Computed values

[GGA-PBEsol] CaLi2Si2 (space group No. 139), under 6 GPa: volume = 16.9 Å³/atom
[r²SCAN] Zr5Al2C3 (space group No. 166): formation energy = -0.85 eV/atom
[rev-vdW-DF2] TiSSe (space group No. 12): computed band gap = 0.00 eV
[optB88-vdW] Sn2PF (space group No. 31) (remark: doubtful; without LO-TO splitting): highest zone-center phonon = 313 cm-1
[optB86b-vdW] Ge2Si5C5 (space group No. 156), under 1 GPa: density of states within about 0.4 eV of the Fermi level = 0.209 states/eV per atom
[GGA-PBE] α-Mg, (0001) plane strained biaxially by -1%: density of states within about 0.2 eV of the Fermi level = 0.405 states/eV per atom, mean Fermi velocity = 10.07 10⁵ m/s, energy relative to the unstrained cell = 1.248 meV/atom, mean in-plane stress, positive in tension = -0.866 GPa
[PET-OMAD-S (machine-learned potential)] Tl6Sb5Bi (space group P-4m2): bulk modulus = 37 GPa
[r2SCAN+D3(BJ)] orthorhombic BaCl2 (space group Pnma): energy relative to the P-62m structure = -2.32 meV/atom
[r²SCAN] Li4VCO6 (space group No. 5): magnetic moment = 0.08 μB/atom
[PBEsol+D3] Ga2Al3P3As2 (space group R3m), -0.75% biaxial strain in the (0001) plane: computed band gap = 1.11 eV
[GFN1-xTB (tight binding)] Ga2AlP2As (space group P3m1) (remark: without LO-TO splitting): highest zone-center phonon = 412 cm-1
[PBE+U] Ag2CoInF7 (space group No. 74): volume = 15.1 Å³/atom
[GGA-PBE] ZrO2 (space group No. 137), (001) plane strained biaxially by +1%: strain normal to the (001) plane = -0.391 %
[WC] Ti4Co7Ge6 (space group Im-3m) (remark: doubtful): density of states within about 0.4 eV of the Fermi level = 0.584 states/eV per atom
[GGA-PBEsol] MnN2O6 (space group Pa-3), +1% uniaxial strain along [111]: magnetic moment = 0.56 μB/atom
[PBE+D3] Ga2NAs (space group No. 115): volume = 17.1 Å³/atom
[PET-OMat-S (machine-learned potential)] In2PSb (space group P3m1): volume = 31.4 Å³/atom
[GGA-PBEsol] SnSi2O6 (space group No. 5), (001) plane strained biaxially by -0.8% (remark: doubtful): hole mass (harmonic mean over directions) = 3.175 m_e
[mBJ] Li2NiW2O8 (space group No. 2): largest spin moment on one atom = 1.814 μB [measured: ordered moment 1.8 μB (triclinic, for Ni, 1.5 K, neutron powder diffraction)]
[r²SCAN] Sc4Mn7Al (space group No. 164), -1% uniaxial strain parallel to [11-20]: mean transverse strain = 0.354 %
[GGA-PBEsol] NbMo2CN2 (space group No. 187): density of states within about 0.2 eV of the Fermi level = 0.287 states/eV per atom, Drude plasma energy (mean over directions) = 4.178 eV, Drude plasma energy (in the basal plane) = 4.331 eV, Drude plasma energy (along c) = 3.853 eV, resistivity times mean free path, ρλ (mean over directions) = 14.04 10⁻¹⁶ Ω m², resistivity times mean free path, ρλ (in the basal plane) = 13.10 10⁻¹⁶ Ω m²
[SevenNet-l3i5 (machine-learned potential)] pyrochlore Y2Mn2O7, (001) plane strained biaxially by +0.75%: energy relative to the unstrained cell = 1.308 meV/atom, mean in-plane stress, positive in tension = 2.398 GPa
[PET-MAD-S 1.6 (machine-learned potential)] In2ScAlN4 (space group No. 121): volume = 13.9 Å³/atom
[GGA-PBEsol] TaCoW2 (space group F-43m) (remark: not the ground state): magnetic moment = 0.39 μB/atom
[PET-OMAD-S (machine-learned potential)] beta-Ge3N4 (space group No. 176), (0001) plane strained biaxially by +0.5%: energy relative to the unstrained cell = 0.773 meV/atom, mean in-plane stress, positive in tension = 1.988 GPa
[PW91] Cs2Ge2Cl3Br3 (space group No. 115): formation energy = -1.43 eV/atom
[HSE06@PBE] LaYTaNbO8 (space group P2), +1.5% biaxial strain in the (001) plane: computed smallest direct gap = 5.678 eV
[GGA-PBE] IrBr3, freestanding sheet (remark: without LO-TO splitting): highest zone-center phonon = 214 cm-1
[revPBE] CoNiSi2 (space group No. 4), uniaxial strain ∥ [100]: -3%, transverse dimensions constant: computed band gap = 0.00 eV
[r²SCAN] CaF2 (space group No. 62), -3% uniaxial strain parallel to [010]: lattice constant a = 5.979 Å, lattice constant b = 3.457 Å, lattice constant c = 7.056 Å, density = 3.555 g/cm³, mean distance to the nearest neighbour = 2.322 Å, shortest distance from Ca to its first shell of neighbours = 2.273 Å [measured: CaF2 (Pnma): a = 6.018, b = 3.614, c = 7.023 Å (single crystal, single-crystal X-ray diffraction, on the paper's own axes); unstrained CaF2 (Fm-3m): density 3.179 g/cm³ (single crystal, 298 K)]
[GGA-PBE] KLaTi2O6 (space group Fm-3m): energy relative to the Amm2 order = 56.87 meV/atom
[PET-MAD-S 1.6+D3(BJ) (machine-learned potential)] cubic Rb2PtI6, (001) in-plane biaxial strain of +3%, no out-of-plane cell relaxation: energy relative to the unstrained cell = 6.038 meV/atom, mean in-plane stress, positive in tension = 0.739 GPa